Computed values

crystal & space group & case & experiment & functional & remark & result \\
\hline
ZnCoSe2 & P-4m2 & - & - & rVV10 & not the ground state; without LO-TO splitting & highest phonon wavenumber at q = 0 (without LO–TO splitting) 232 cm-1 \\
SrMg2Hg6 & Immm & +1.2% biaxial strain in the (001) plane & - & r2SCAN & - & lattice parameter along the a axis 3.919 Å; b-axis length 8.416 Å; cell length c 13.80 Å; ρ$_{calc}$ 9.774 g/cm³; mean NN distance 2.932 Å; minimum distance from Hg to its nearest neighbors 2.850 Å \\
Zr$_5$S$_4$ & I4/m, #87 & - & - & PBEsol & - & D(E) averaged from about 0.2 eV below to about 0.2 eV above E$_F$ 0.722 states/eV per atom \\
Ca2SnSe4 & Cmmm & - & - & PBEsol & - & optical extinction coefficient at a wavelength of 193 nm 2.280 \\
NbRu$_4$Al$_3$ & Cmmm, #65 & ε$_{biax}$ = +0.8% in the (100) plane & - & HISS & - & D(E) averaged from about 0.2 eV below to about 0.2 eV above E$_F$ 0.216 states/eV per atom \\
RuCoNi$_2$Si$_8$ & R$\bar{3}$m, #166 & - & - & HISS & - & D(E) averaged from about 0.4 eV below to about 0.4 eV above E$_F$ 0.191 states/eV per atom \\
PbIn2SnO6 & R-3 & at 3 GPa & - & HSE06 & - & volume strain ε$_V$ -2.982 % \\
TiFe4Ir & F-43m & - & - & MACE-MPA-0 (machine-learned potential) & without LO-TO splitting & highest phonon wavenumber at q = 0 (without LO–TO splitting) 284 cm-1 \\
Ta4WSSe9 & R3m & - & - & rVV10 & - & E$_f$ -0.71 eV atom⁻¹ \\
L12 VPt$_3$ & - & pressure: 1.5 GPa & VPt3 (Pm-3m) at ambient pressure: volume = 14.59 Å³/atom (diffraction) & PET-OMat-S (machine-learned potential) & - & mean atomic volume 14.9 A^3/atom \\
tin disulfide & - & free-standing 2D crystal, -2.4% in-plane biaxial strain & - & r2SCAN & - & E$_{vac}$ − E$_{CBM}$ 5.00 eV \\
W$_2$MoSiC$_4$ & P3m1, #156 & ε$_{biax}$ = -3% in the (0001) plane & - & r2SCAN & - & strain perpendicular to the (0001) plane 2.122 % \\
Mg$_3$Cu$_3$P$_4$ & P$\bar{4}$3m, #215 & - & - & PBEsol & - & D(E) averaged from about 0.2 eV below to about 0.2 eV above E$_F$ 0.474 states/eV per atom \\
In2TeSe & P3m1 & P3m1 order with 17% unlike pairs & - & HSE06+D3 & - & mean atomic volume 33.1 A^3/atom \\
Ga5NP4 & Imm2 & - & - & GFN1-xTB (tight binding) & - & Debye temperature from elastic wave velocities 384.4 K \\
Y$_2$Co$_5$P$_2$ & P4/mmm, #123 & - & - & PET-OMat-S (machine-learned potential) & - & softest optical mode frequency at q = 0 (negative if unstable) 108.3 cm-1 \\